How well do first-principles methods describe CsAuC2 (P4/mmm)?

Highest zone-center phonon (calculated without LO-TO splitting). Calculations give 2063 cm⁻¹ with HSE06, 2020 cm⁻¹ with r2SCAN, 1968 cm⁻¹ with rev-vdW-DF2, 1959 cm⁻¹ with PET-OMat-S (machine-learned potential), 1993 cm⁻¹ with PBEsol, 2030 cm⁻¹ with LDA and 2053 cm⁻¹ with B3LYP+SOC. Experiment gives 1993 cm⁻¹ (powder, Raman).